First-principles data

LaSF in Pnma by PBEsol => frequency of the lowest Γ-point optical mode (negative values denote imaginary frequencies) 45.15 cm^-1, direction-averaged lattice contribution to the thermal conductivity at 300 K 5.211 W m⁻¹ K⁻¹, directionally averaged lattice thermal conductivity at 300 K without isotope scattering 5.215 W m⁻¹ K⁻¹
O<sub>3</sub>PbTi in Imma by r²SCAN => volume per atom 13 Å³/atom [expt.: O3PbTi (P4mm): volume 12.68 Å³/atom (298 K, diffraction)]
Cd<sub>2</sub>Hg<sub>3</sub>S<sub>6</sub>Zn in Cm by r²SCAN+D4 => electron effective mass m* 0.09 m_e
Sr2TeF2 in I4/mmm by HSE06 (remark: doubtful: it includes the strain energy of another functional's geometry) => formation enthalpy -3.2 eV/atom
AsAu<sub>2</sub>S<sub>4</sub>Sb in P1, ε<sub>biax</sub> = -3% in the (010) plane, all other strains zero by HSE06 => computed band gap 1.6 eV
BiCdFSr in P4/nmm, ε = +2% along [110], all other strain components zero by PBEsol (remark: without LO-TO splitting) => ω<sub>max</sub>(Γ) 212 cm^-1
SiSn in Amm2 by r²SCAN => volume per atom 27 Å³/atom
Ge<sub>2</sub>TaV<sub>2</sub>Zr in P4mm by PET-OMat-S (machine-learned potential) (remark: without LO-TO splitting) => ω<sub>max</sub>(Γ) 306 cm^-1
GaPtRh<sub>2</sub> in P4/mmm by PET-OMat-S (machine-learned potential) => elastic stiffness c44 124.3 GPa, Poisson's ratio (Voigt–Reuss–Hill average) 0.337, longitudinal wave velocity of the polycrystalline aggregate 4.788 km s⁻¹, isotropic aggregate V<sub>S</sub> 2.373 km s⁻¹, Debye temperature from elastic constants 324.7 K
VGe in P213 by r²SCAN => computed band gap 0.0 eV
Pb<sub>3</sub>Rh<sub>5</sub> in Cmmm by PET-OMat-S (machine-learned potential) => volume per atom 18 Å³/atom
As<sub>2</sub>Cd<sub>2</sub>O<sub>8</sub>Sr in R-3 by r²SCAN+D3(BJ) (remark: doubtful) => orientationally averaged effective hole mass (harmonic average) 3.925 m_e
O<sub>4</sub>SeTe in Pmc2<sub>1</sub> by r²SCAN+D3(BJ) => electron effective mass m* 0.91 m_e
NiAs-type CuSn, -1% (0001) biaxial strain by HISS => volume per atom 18 Å³/atom [expt.: unstrained CuSn (P63/mmc): volume 19.33 Å³/atom (diffraction)]
Al<sub>2</sub>CaS<sub>4</sub> in Cccm by PBEsol => electron effective mass m* 0.80 m_e
Co<sub>3</sub>Ga<sub>4</sub>Ti in P4/mmm by MACE-MPA-0 (machine-learned potential) => Voigt–Reuss–Hill shear modulus 71.94 GPa, Hill-averaged Young's modulus 186.9 GPa, elastic stiffness c11 206.9 GPa, elastic stiffness c12 123.0 GPa, elastic stiffness c13 126.4 GPa, elastic stiffness c33 230.6 GPa
InAl2P3 in I-4m2, -1% biaxial strain in the (001) plane by GFN1-xTB (tight binding) => energy difference ΔE with respect to the unstrained lattice 1.292 meV atom⁻¹, mean in-plane stress (negative in compression) -0.931 GPa
ScSn in Cmcm by PET-OMAD-S (machine-learned potential) (remark: without LO-TO splitting) => ω<sub>max</sub>(Γ) 234 cm^-1
CoSnCl5F in P1 by PBEsol+DMFT => long-time d-shell moment in the paramagnet (maximum over sites) 2.968 μB, maximum equal-time d-shell moment 2.979 μB
C<sub>3</sub>Ga<sub>5</sub>N in P6<sub>3</sub>mc by HSE06 => computed band gap 1.3 eV
Ca2LaRuO6 in P-1, on the lattice of Ba2LaRuO6 by HSE06 => maximum local spin moment 1.974 μB
HfS<sub>6</sub>Sn<sub>2</sub> in P-3m1, lattice fixed to that of HfSn<sub>2</sub>Se<sub>6</sub> by HSE06+D3(BJ) => computed E<sub>g</sub> (direct) 2.503 eV
ordered Rb<sub>0.5</sub>K<sub>0.5</sub>NbO<sub>3</sub> in I4mm by PBEsol => mean high-frequency relative permittivity 5.692, long-wavelength refractive index n<sub>∞</sub> averaged over polarisation directions 2.386
I<sub>5</sub>In<sub>4</sub>Li in R-3m, lattice fixed to that of Ag<sub>4</sub>LiI<sub>5</sub> by PBEsol (remark: without LO-TO splitting) => ω<sub>max</sub>(Γ) 305 cm^-1